Computed values

Task: estimate the rev-vdW-DF2 result for TiIrO4 in Cmmm.
Answer: DOS near EF (about ±0.2 eV) 0.358 states/eV per atom

Q: What does LDA give for ordered LiFeSTe0.75Se0.25 in No. 156?
A: The D_calc is 4.814 g cm⁻³, the mean nearest-neighbor separation is 2.210 angstrom, the a-axis lattice constant is 7.046 angstrom, the cell length c is 6.749 angstrom, the mean bond length at the Se site for 4-fold coordination is 2.393 angstrom and the mean bond length at the Te site for 4-fold coordination is 2.607 angstrom.

Q: What does r2SCAN+SOC give for WTl2Cl6 in No. 225?
A: The DOS near EF (about ±0.2 eV) is 1.048 states/eV per atom.

Task: estimate the LDA result for a two-dimensional structure of Sb2SeTe2 in No. 160 (2-layer-thick film) (remark: doubtful).
Answer: electron affinity 4.4 eV

Q: What does GGA-PBE give for a Te-on-As substitution in ordered Cd0.5Zn0.5As2 in No. 22 (1 in every 16 substituted) (remark: doubtful)?
A: The energy of substitution is 0.4 eV.

Q: What does LDA give for a two-dimensional structure of ordered GaTe0.5Se0.5 in No. 186 (2-layer-thick film)?
A: The theoretical bandgap is 0.9 eV.
As measured, GaTe0.5Se0.5 (alloy, monoclinic, C2/m) has a band gap of 1.8 eV (nanostructure, photoluminescence).

Task: estimate the MACE-MPA-0 (machine-learned potential) result for ordered FeGe0.5Si0.5 in No. 4.
Answer: V/N 12 Å³/atom

Q: What does GGA-PBE give for the (010) facet of TiSi in No. 65 (10.2 Å slab) (remark: doubtful: it includes the strain energy of another functional's geometry)?
A: The surface energy σ is 1.1 J/m^2.

Task: estimate the r²SCAN result for CrPS4 in No. 12 (remark: doubtful: it includes the strain energy of another functional's geometry).
Answer: ΔEf -0.6 eV/atom

Task: estimate the GGA-PBE result for diamond-cubic Ge.
Answer: a-axis lattice constant 5.766 angstrom, D_calc 5.034 g cm⁻³, mean nearest-neighbor separation 2.497 angstrom and closest contact distance among atoms other than hydrogen 2.497 angstrom
In experiments on it, a = 5.65 Å (diamond, 290 K) and the density is 5.32 g/cm³ (α).

Q: What does HSE give for a C-on-N substitution (site 4 of 6) in Al5InN6 in No. 156 (16.7% C-doped) (remark: doubtful)?
A: The total magnetic moment per cell is 0.122 Bohr magnetons and the largest single-site spin moment (m_max) is 0.070 Bohr magnetons.

Task: estimate the GGA-PBE result for the (110) facet of Li3Sb in No. 225 (6.9 Å slab).
Answer: electron affinity 3.5 eV
Experimentally, Li3Sb (hexagonal, P63/mmc) has an electron affinity of 2.9 eV (n-type).

Q: What does r²SCAN give for a Ga-on-Al substitution in Al12W in No. 204 (1 in every 24 substituted)?
A: The DOS near EF (about ±0.4 eV) is 0.308 states/eV per atom.

Task: estimate the r2SCAN+D3(BJ) result for a two-dimensional structure of tetragonal SnO (2-layer-thick film).
Answer: electron affinity 3.5 eV
Measurements on SnO (P4/nmm) find an electron affinity of 3.8 eV (printed film about 4 nm thick, UPS).

Task: estimate the PET-OMAD-S (machine-learned potential) result for the (010) facet of HgP4 in No. 14 (13.0 Å slab).
Answer: surface energy σ 0.6 J/m^2

Task: estimate the r²SCAN result for hexagonal SnPt.
Answer: DOS near EF (about ±0.2 eV) 0.348 states/eV per atom and Fermi-surface average of vF 10.30 10⁵ m/s

Q: What does PBE+D3(BJ) give for an As-on-Se substitution (site 3 of 3) in ordered WSe1.5Te0.5 in No. 156 (16.7% As-doped) (remark: doubtful)?
A: The total magnetic moment per cell is 0.088 Bohr magnetons and the largest single-site spin moment (m_max) is 0.039 Bohr magnetons.

Q: What does r²SCAN give for the (100) facet of lautite (CuAsS) (5.6 Å slab)?
A: The electron affinity is 4.1 eV.

Q: What does PW91 give for a neutral Ba monovacancy (site 4 of 4) in Cu2Ba4O3S3 in No. 1 (36 atoms per supercell)?
A: The theoretical max. energy gap near EF is 0.507 eV and the theoretical ε(lowest unoccupied) − ε(highest occupied) is 0.071 eV.

Task: estimate the LDA result for a two-dimensional structure of PtSnS4 in No. 10 (1L nanosheet).
Answer: VBM depth below vacuum 6.2 eV

Task: estimate the r²SCAN result for the (10-10) facet of LiCaAs in No. 189 (12.4 Å slab).
Answer: VBM depth below vacuum 3.1 eV

Task: estimate the GGA-PBEsol result for a neutral Be monovacancy (12-fold site) in TaBe12 in No. 12 (26 atoms per supercell).
Answer: average outward movement of the atoms coordinating the defect site 0.007 angstrom and maximum change in position of a host atom 0.082 angstrom

Task: estimate the r²SCAN result for a two-dimensional structure of ZrHf2S3Se3 in No. 8 (1L nanosheet).
Answer: VBM depth below vacuum 6.0 eV

Q: What does MACE-MPA-0 (machine-learned potential) give for the (001) facet of beta-SbO2 (14.3 Å slab)?
A: The surface energy σ is 1.2 J/m^2.